Compound & Space group & Case & observed & Functional & Result \\
\hline
orthorhombic CuScB$_4$ & Cmmm, #65 & - & - & PBE & net magnetic moment μ 0.00 μB/atom \\
orthorhombic Pt$_3$PdEu$_4$ & Pmm2, #25 & - & - & r2SCAN & E$_{form}$ -0.96 eV atom⁻¹ \\
rhombohedral GaCo$_2$Fe$_2$ & R$\bar{3}$m, #166 & - & - & r2SCAN & calculated energy gap 0.00 eV \\
tetragonal GaIrRuGe$_2$ & P$\bar{4}$c2, #116 & - & - & r2SCAN & E$_{form}$ -0.37 eV atom⁻¹ \\
BiMnO3 & C2/c & - & - & r2SCAN+rVV10 & volume 12.0 Å^3/atom \\
cubic AlPdReTi & F$\bar{4}$3m, #216 & - & - & r2SCAN & E$_{form}$ -0.56 eV atom⁻¹ \\
tetragonal SnCdTl$_2$Te$_4$ & I$\bar{4}$2m, #121 & - & - & r2SCAN & optical dielectric constant calculated with r2SCAN 11.74 \\
cubic Tl$_3$Lu & Pm$\bar{3}$m, #221 & - & - & r2SCAN & E$_{form}$ -0.17 eV atom⁻¹ \\
hexagonal AgSrP & P6$_3$/mmc, #194 & - & - & r2SCAN & crystallographic density D$_x$ 5.37 g cm⁻³; signed distance to the hull of all other phases (positive above) -56 meV per atom; atomization energy per atom 3.57 eV atom⁻¹ \\
hexagonal AlCoTh & P$\bar{6}$2m, #189 & - & - & PBE & crystallographic density D$_x$ 9.25 g cm⁻³; atomization energy per atom 5.43 eV atom⁻¹; D(E$_F$) 0.72 per eV per atom \\
α-TeO$_2$ & P4$_1$2$_1$2, #92 & no spin & TeO2 (P41212): formation enthalpy -322.7 kJ/mol & r2SCAN+U & E$_{form}$ -1.16 eV atom⁻¹ \\
tetragonal Mn$_4$ThLi$_2$Ge$_4$ & I4/mmm, #139 & - & - & r2SCAN & volume 18.3 Å^3/atom \\
cubic RuRb$_4$H$_6$ & Im$\bar{3}$m, #229 & - & - & r2SCAN+rVV10 & crystallographic density D$_x$ 2.86 g cm⁻³; signed distance to the hull of all other phases (positive above) 96 meV per atom; atomization energy per atom 2.38 eV atom⁻¹; D(E$_F$) 0.19 per eV per atom \\
orthorhombic MoBr$_2$F & Cmcm, #63 & element: Mo & - & PBEsol+U+V (U and V by linear response) & maximum atomic moment m$_{max}$ within PBEsol+U+V 1.67 μB \\
MgIrO3 & P-1 & - & - & r2SCAN+rVV10 & E$_{form}$ -1.67 eV atom⁻¹ \\
orthorhombic LuSmO$_3$ & Cmcm, #63 & - & - & PBE & volume 13.8 Å^3/atom \\